According to r²SCAN, ScRhCuMg (space group F-43m) has a volumetric mass density of 6.168 g/cm^3, an average nearest-neighbor distance of 2.742 Å, an a-axis length of 6.332 Å and a mean bond length between the Mg site and its 8 nearest neighbours of 2.742 Å.

At the r²SCAN level, tetragonal RhWZr2 (space group P4/mmm, tetragonal) shows a volumetric mass density of 10.73 g/cm^3, an average nearest-neighbor distance of 2.866 Å, an a-axis length of 3.305 Å, a cell parameter along the c axis of 6.647 Å and a mean bond length between the Zr site and its 8 nearest neighbours of 2.868 Å.

According to r²SCAN, orthorhombic Rb3FrI4 (space group Cmmm, orthorhombic) has a volumetric mass density of 3.816 g/cm^3, an average nearest-neighbor distance of 3.721 Å, an a-axis length of 10.70 Å, a length of lattice vector b of 15.09 Å, a cell parameter along the c axis of 5.320 Å and a mean bond length between the Rb site and its 6 nearest neighbours of 3.739 Å.

At the PBEsol level, monoclinic VW2C2Si (space group Cm, monoclinic) shows a volumetric mass density of 11.51 g/cm^3, an average nearest-neighbor distance of 2.174 Å, an a-axis length of 7.918 Å, a length of lattice vector b of 2.893 Å, a cell parameter along the c axis of 5.970 Å and a lattice parameter β (conventional cell) of 96.48 °.

At the PBEsol level, tetragonal AlPt6Ge (space group I-42m, tetragonal) shows a volumetric mass density of 17.82 g/cm^3, an average nearest-neighbor distance of 2.567 Å, an a-axis length of 5.476 Å, a cell parameter along the c axis of 7.894 Å and a mean bond length between the Al site and its 12 nearest neighbours of 2.765 Å.

According to r²SCAN, rhombohedral Sc2MgGeO6 (space group R3, rhombohedral) has a volumetric mass density of 4.436 g/cm^3, an average nearest-neighbor distance of 1.952 Å, an a-axis length of 5.170 Å, a cell parameter along the c axis of 13.73 Å and a mean bond length between the Ge site and its 6 nearest neighbours of 1.917 Å.

At the r²SCAN level, KRbRuS2Cl4 (space group I-4m2) shows a volumetric mass density of 3.069 g/cm^3, an average nearest-neighbor distance of 2.550 Å, an a-axis length of 7.425 Å, a cell parameter along the c axis of 8.470 Å and a mean first-shell distance at the S site of 2.145 Å.

According to HSE06, monoclinic Hg2Zn3PbS5Se (space group Cm, monoclinic) has a volumetric mass density of 6.010 g/cm^3, an average nearest-neighbor distance of 2.449 Å, an a-axis length of 18.06 Å, a length of lattice vector b of 4.020 Å, a cell parameter along the c axis of 8.017 Å and a lattice parameter β (conventional cell) of 97.64 °.

According to r²SCAN, hexagonal GaPt2Ag4Si (space group P-6m2, hexagonal) has a volumetric mass density of 11.06 g/cm^3, an average nearest-neighbor distance of 2.630 Å, an a-axis length of 4.231 Å, a cell parameter along the c axis of 8.909 Å and a mean bond length between the Ag site and its 11 nearest neighbours of 2.883 Å.

According to PBEsol, trigonal In2LaNC2 (space group P-3m1, trigonal) has a volumetric mass density of 7.567 g/cm^3, an average nearest-neighbor distance of 2.421 Å, an a-axis length of 3.574 Å, a cell parameter along the c axis of 8.065 Å and a mean bond length between the In site and its 6 nearest neighbours of 2.415 Å.

At the r2SCAN+rVV10 level, monoclinic ordered WS0.5Te0.5Se (space group Cm, monoclinic) shows a volumetric mass density of 8.934 g/cm^3, an average nearest-neighbor distance of 2.523 Å, an a-axis length of 27.21 Å, a length of lattice vector b of 3.324 Å, a cell parameter along the c axis of 5.743 Å and a lattice parameter β (conventional cell) of 101.2 °.

At the r²SCAN level, tetragonal ordered In0.25Ga0.25Al0.5Sb (space group P-4m2, tetragonal) shows a volumetric mass density of 4.905 g/cm^3, an average nearest-neighbor distance of 2.695 Å, an a-axis length of 4.429 Å, a cell parameter along the c axis of 12.52 Å and a mean bond length between the Sb site and its 4 nearest neighbours of 2.713 Å.

At the r²SCAN level, wurtzite GaAs shows a volumetric mass density of 5.280 g/cm^3, an average nearest-neighbor distance of 2.451 Å, an a-axis length of 3.994 Å, a cell parameter along the c axis of 6.586 Å and a closest interatomic contact involving gallium of 2.451 Å. In experiments on it, a = 3.989, c = 6.564 Å (powder). In experiments on GaAs (F-43m), the density is 5.3 g/cm³ (298 K).

According to HSE06, tetragonal Ag2MgGeSe4 (space group I-42m, tetragonal) has a volumetric mass density of 4.998 g/cm^3, an average nearest-neighbor distance of 2.477 Å, an a-axis length of 5.838 Å, a cell parameter along the c axis of 12.26 Å and a mean bond length between the Se site and its 4 nearest neighbours of 2.575 Å.

At the r2SCAN+D3(BJ) level, trigonal WTaCSe2 (space group P3m1, trigonal) shows a volumetric mass density of 10.63 g/cm^3, an average nearest-neighbor distance of 2.356 Å, an a-axis length of 3.298 Å, a cell parameter along the c axis of 8.863 Å and a mean bond length between the W site and its 3 nearest neighbours of 2.183 Å.

At the r²SCAN level, LuTaN2 (space group P63/mmc) shows a volumetric mass density of 13.80 g/cm^3, an average nearest-neighbor distance of 2.249 Å, an a-axis length of 3.131 Å, a cell parameter along the c axis of 10.88 Å and a mean bond length between the Ta site and its 6 nearest neighbours of 2.236 Å.

According to r²SCAN, cubic WN2 (space group Fd-3m, cubic) (+2.4% isotropic strain within the (001) plane) has a volumetric mass density of 4.487 g/cm^3, an average nearest-neighbor distance of 1.855 Å, a distance from tungsten to the closest atom in its first coordination shell of 1.855 Å, a d_max from W to its first coordination shell of 1.855 Å and a lattice strain perpendicular to the (001) planes of -3.547 %. As measured, unstrained WN2 (hexagonal) has a density of 7700 kg/m³.

According to r²SCAN, Y3CuSi2Al3 (space group P-62m) has a volumetric mass density of 4.498 g/cm^3, an average nearest-neighbor distance of 2.712 Å, an a-axis length of 6.923 Å, a cell parameter along the c axis of 4.157 Å and a mean bond length between the Si site and its 9 nearest neighbours of 2.875 Å.

At the r²SCAN level, tetragonal ZnNb2 (space group I4/mmm, tetragonal) shows a volumetric mass density of 8.319 g/cm^3, an average nearest-neighbor distance of 2.754 Å, an a-axis length of 3.431 Å, a cell parameter along the c axis of 8.520 Å and a mean bond length between the Zn site and its 10 nearest neighbours of 2.807 Å.

According to r²SCAN, monoclinic ordered Mg0.5Cd0.5Te0.75S0.25 (space group Cm, monoclinic) has a volumetric mass density of 4.546 g/cm^3, an average nearest-neighbor distance of 2.656 Å, an a-axis length of 14.81 Å, a length of lattice vector b of 4.471 Å, a cell parameter along the c axis of 7.726 Å and a lattice parameter β (conventional cell) of 100.5 °.

At the r²SCAN level, triclinic AlGaHgTeSe3 (space group P1, triclinic) shows a volumetric mass density of 5.628 g/cm^3, an average nearest-neighbor distance of 2.481 Å, an a-axis length of 5.891 Å, a length of lattice vector b of 5.962 Å, a cell parameter along the c axis of 6.859 Å and a mean bond length at the Te site for 3-fold coordination of 2.676 Å.

According to r²SCAN, orthorhombic SnCu2S2Se (space group Imm2, orthorhombic) has a volumetric mass density of 5.122 g/cm^3, an average nearest-neighbor distance of 2.345 Å, an a-axis length of 3.942 Å, a length of lattice vector b of 11.68 Å, a cell parameter along the c axis of 5.478 Å and a mean bond length between the Sn site and its 4 nearest neighbours of 2.520 Å.

At the r²SCAN level, tetragonal Ba4H4At3Cl (space group I4mm, tetragonal) shows a volumetric mass density of 5.622 g/cm^3, an average nearest-neighbor distance of 2.958 Å, an a-axis length of 6.612 Å, a cell parameter along the c axis of 16.46 Å, a mean bond length at the At site for 14-fold coordination of 3.918 Å and a mean bond length at the Cl site for 14-fold coordination of 3.776 Å.

According to r²SCAN, tetragonal ordered MgSe0.5S0.5 (space group P-4m2, tetragonal) ((3,3) superlattice) has a volumetric mass density of 2.726 g/cm^3, an average nearest-neighbor distance of 2.502 Å, an a-axis length of 4.105 Å, a cell parameter along the c axis of 17.32 Å, a mean bond length at the Se site for 4-fold coordination of 2.557 Å and a mean bond length at the S site for 4-fold coordination of 2.463 Å.

At the r²SCAN level, CdHg4SSeTe3 (space group Cm) shows a volumetric mass density of 7.306 g/cm^3, an average nearest-neighbor distance of 2.701 Å, an a-axis length of 23.36 Å, a length of lattice vector b of 4.495 Å, a cell parameter along the c axis of 6.334 Å and a lattice parameter β (conventional cell) of 105.7 °.

At the r²SCAN level, VNbN2 (space group Pmm2) shows a volumetric mass density of 7.334 g/cm^3, an average nearest-neighbor distance of 2.129 Å, an a-axis length of 2.767 Å, a length of lattice vector b of 2.858 Å, a cell parameter along the c axis of 4.920 Å and a mean bond length between the V site and its 6 nearest neighbours of 2.122 Å.

At the r²SCAN level, tetragonal InB4PAs4 (space group I-4, tetragonal) shows a volumetric mass density of 5.233 g/cm^3, an average nearest-neighbor distance of 2.106 Å, an a-axis length of 7.867 Å, a cell parameter along the c axis of 5.012 Å and a mean bond length at the As site for 3-fold coordination of 2.116 Å.

According to r²SCAN, trigonal Mg2BaO3 (space group P-3m1, trigonal) has a volumetric mass density of 5.119 g/cm^3, an average nearest-neighbor distance of 2.273 Å, an a-axis length of 3.255 Å, a cell parameter along the c axis of 8.268 Å and a mean bond length between the Ba site and its 6 nearest neighbours of 2.612 Å.

According to PBEsol, orthorhombic NiCo3Fe6 (space group Amm2, orthorhombic) has a volumetric mass density of 8.659 g/cm^3, an average nearest-neighbor distance of 2.406 Å, an a-axis length of 2.820 Å, a length of lattice vector b of 3.955 Å, a cell parameter along the c axis of 19.62 Å and a mean bond length at the Co site for 8-fold coordination of 2.419 Å.

At the r²SCAN level, rhombohedral InCoBa2 (space group R3m, rhombohedral) shows a volumetric mass density of 4.632 g/cm^3, an average nearest-neighbor distance of 3.035 Å, an a-axis length of 4.556 Å, a cell parameter along the c axis of 26.83 Å and a mean bond length between the In site and its 3 nearest neighbours of 2.630 Å.

At the r²SCAN level, trigonal Zn3Mg3S5Se (space group P3m1, trigonal) shows a volumetric mass density of 3.248 g/cm^3, an average nearest-neighbor distance of 2.374 Å, an a-axis length of 3.941 Å, a cell parameter along the c axis of 19.32 Å and a mean bond length between the Mg site and its 4 nearest neighbours of 2.440 Å.

At the r²SCAN level, monoclinic AuK5I4 (space group C2/m, monoclinic) shows a volumetric mass density of 3.462 g/cm^3, an average nearest-neighbor distance of 3.472 Å, an a-axis length of 16.45 Å, a length of lattice vector b of 4.963 Å, a cell parameter along the c axis of 12.15 Å and a lattice parameter β (conventional cell) of 119.5 °.